Calculated properties

| formula | space group | case | method | result | observed |
|---|---|---|---|---|---|
| HISeTi | No. 160 | - | TASK | theoretical E<sub>g</sub>^dir 1.729 eV | - |
| CdMgSe<sub>2</sub> | No. 115 | +0.75% biaxial strain in the (100) plane | HSE06 | theoretical E<sub>g</sub>^dir 2.293 eV | - |
| BN<sub>2</sub>Na<sub>2</sub>Rb | No. 139 | on the lattice of KNa2BN2 | DD-r2SCANH | theoretical E<sub>g</sub>^dir 5.355 eV | - |
| NaCdClBr2 | P21/m | - | WC | theoretical E<sub>g</sub>^dir 3.316 eV | - |
| SrSi4O9 | C2 | - | evGW@r2SCAN | theoretical E<sub>g</sub>^dir 8.240 eV | - |
| AsBiSe<sub>3</sub> | No. 160 | at 1 GPa | r2SCAN+D3(BJ) | theoretical E<sub>g</sub>^dir 0.491 eV | - |
| lead scandium niobate | No. 123 | - | HSE06 | theoretical E<sub>g</sub>^dir 2.462 eV | Pb2ScNbO6 (alloy, Pm-3m): band gap = 3.2 eV (optical absorption edge) |
| GeSiSn<sub>2</sub> | No. 5 | -1.2% uniaxial strain along [100] | HSEsol | theoretical E<sub>g</sub>^dir 0.542 eV | - |
| Al<sub>2</sub>N<sub>7</sub>Sc<sub>5</sub> | No. 166 | +1.5% biaxial strain in the (0001) plane, other dimensions held | HSE06 | theoretical E<sub>g</sub>^dir 2.548 eV | - |
| GaN<sub>4</sub>Sc<sub>3</sub> | No. 139 | - | HSE06 | theoretical E<sub>g</sub>^dir 1.622 eV | - |
| BaRbSb | No. 129 | - | optB88-vdW | theoretical E<sub>g</sub>^dir 0.923 eV | - |
| Cd<sub>2</sub>MgS<sub>5</sub>Zn<sub>2</sub> | No. 44 | +1% biaxial strain in the (001) plane, other dimensions held | HSEsol | theoretical E<sub>g</sub>^dir 2.663 eV; elastic strain energy 2.012 meV atom⁻¹; direction-averaged in-plane stress σ<sub>ip</sub> (positive for tension) 1.432 GPa | - |